crystal  symmetry  case  theory  static permittivity  expt.
BSiPN4  R3  ε_biax = +4.5% in the (10-10) plane, all other strains zero  DFT (PBEsol)  7.1  -
trilithium niobate  I-42m  -  GAM  6.9  Li3NbO4 (I-43m): static permittivity = 15.8 (polycrystal, microwave dielectric measurement)